compound & space group & system & method & remark & result & experiment \\
\hline
intermetallic MgHoSn & I4/mmm & - & WC & - & D(E) averaged from about 0.2 eV below to about 0.2 eV above E_F 6.139 states/eV per atom; spin polarization P close to the Fermi level -93.74 %; largest on-site spin moment 3.598 Bohr magnetons & ordered moment = 9.86 μB (for Ho, 2 K, neutron powder diffraction) \\
Hf4SbAsP2 (11-20) & P-6m2 & 5.6 Å thick film & r2SCAN & - & D(E) averaged from about 0.2 eV below to about 0.2 eV above E_F 0.332 states/eV per atom & - \\
cobalt gallium germanide (Co2GaGe2) & P-3m1 & - & HSE06 & - & D(E) averaged from about 0.2 eV below to about 0.2 eV above E_F 0.234 states/eV per atom & - \\
intermetallic CaLaZnIn & - & slab model of the (110) surface, thickness of about 8 Å, with substitution of the outermost Ca by Sr & PBEsol & - & D(E) averaged from about 0.2 eV below to about 0.2 eV above E_F 0.637 states/eV per atom & - \\
lanthanum scandium nickel silicide (LaScNi2Si2) & P-3m1 & (11-20) surface plane, 4.1 Å thick film & PBEsol & - & D(E) averaged from about 0.2 eV below to about 0.2 eV above E_F 0.867 states/eV per atom & - \\
MgYPd4Sn2 & R-3m & (11-20) surface, 9.2 Å film & r2SCAN & doubtful & D(E) averaged from about 0.2 eV below to about 0.2 eV above E_F 0.466 states/eV per atom & - \\
Fe2CoNi3 & Cmmm & (010) surface, 15.7 Å film & HSE06 & - & D(E) averaged from about 0.2 eV below to about 0.2 eV above E_F 0.320 states/eV per atom; spin polarization P close to the Fermi level -42.72 %; largest on-site spin moment 3.381 Bohr magnetons & - \\
intermetallic Ca2In3 (1 0 0) & Fdd2 & 8.1 Å thick film & MS-PBEl & - & D(E) averaged from about 0.2 eV below to about 0.2 eV above E_F 0.574 states/eV per atom & - \\
intermetallic BaSr4Ca8 (1 0 0) & C2/m & 6.3 Å thick film & r2SCAN & - & D(E) averaged from about 0.2 eV below to about 0.2 eV above E_F 1.273 states/eV per atom & - \\
intermetallic BaNiSn (0 0 1) & P213 & 13.7 Å thick film & PBEsol & doubtful: this method may have relaxed the cell to another structure than the given one & D(E) averaged from about 0.2 eV below to about 0.2 eV above E_F 0.568 states/eV per atom & - \\
manganese nickel germanide (MnNiGe) & Pnma & (0 0 1) surface plane, 7.0 Å thick film & HSE06 & - & D(E) averaged from about 0.2 eV below to about 0.2 eV above E_F 0.441 states/eV per atom; spin polarization P close to the Fermi level -26.17 %; largest on-site spin moment 4.135 Bohr magnetons & - \\
intermetallic Y3Ag2In (1 0 1) & P4/mmm & 13.7 Å thick film & TM & - & D(E) averaged from about 0.2 eV below to about 0.2 eV above E_F 0.907 states/eV per atom & - \\
intermetallic MnFe2Ni3 (1 0 0) & P4/nmm & 3.5 Å thick film & PBEsol & - & D(E) averaged from about 0.2 eV below to about 0.2 eV above E_F 1.029 states/eV per atom; largest on-site spin moment 3.854 Bohr magnetons & - \\
Fe2Co3Ni4 & C2/m & (001) surface, 10.5 Å film & HISS & doubtful: the run may have ended in a false, metastable or unconverged electronic or spin state & D(E) averaged from about 0.2 eV below to about 0.2 eV above E_F 0.213 states/eV per atom; spin polarization P close to the Fermi level 22.37 %; largest on-site spin moment 3.322 Bohr magnetons & - \\
beta-tungsten (3 1 1) & - & 5.1 Å thick film & HSE06 & - & D(E) averaged from about 0.2 eV below to about 0.2 eV above E_F 0.679 states/eV per atom & - \\
intermetallic MgY4Zn2Al (10-10) & R-3m & 7.3 Å thick film & r2SCAN & - & D(E) averaged from about 0.2 eV below to about 0.2 eV above E_F 0.995 states/eV per atom & - \\